{"compound": "LiMgAg6", "space_group": "Fm-3m", "system": "neutral v_Ag defect", "method": "r2SCAN with the RPA's correction", "RPA-corrected vacancy formation energy of the most electronegative element [eV]": 1.03}
{"compound": "TiP-type HfAs (10-11) surface", "method": "r²SCAN", "γ_surf [J m⁻²]": 1.36}
{"compound": "Zr3Se4 (110) surface", "space_group": "Cmmm", "method": "r²SCAN", "remark": "perhaps lowered by a distortion", "γ_surf [J m⁻²]": 0.59}
{"compound": "Mg5SeS4", "space_group": "R3m", "system": "temperature: 300, grain: 20", "method": "Boltzmann equation in PET-MAD, on a structure that the potential relaxed and DFT didn't", "mean LTC in 20 nm grains at room temperature from Boltzmann transport calculations using a machine-learned force field [W/(m·K)]": 5.84}
{"compound": "Pb2SnAs2", "space_group": "R-3m", "method": "vdW-DF3-opt2", "D_calc [g/cc]": 8.12, "signed distance to the hull of all other phases (positive above) [meV per atom]": 26, "N(E_F) [per eV per atom]": 0.29}
{"compound": "pyrite-type ZnSe2", "space_group": "Pa-3", "system": "temperature: 900, bands: hse06, carriers: electrons, doping: 19", "method": "phonons at Γ and the response to a field (r2SCAN)", "ε_static as supplied to AMSET": 20.9, "effective polar phonon frequency in energy units [meV]": 21}
{"compound": "Tm11S15", "space_group": "C2/m", "method": "r²SCAN", "D_calc [g/cc]": 6.44, "signed distance to the hull of all other phases (positive above) [meV per atom]": 19, "N(E_F) [per eV per atom]": 0.16}
{"compound": "ScPo", "space_group": "Fm-3m", "method": "r²SCAN", "mean atomic volume [A^3/atom]": 28.0, "measured": "ScPo (P63/mmc): volume = 26.50 Å³/atom (diffraction)"}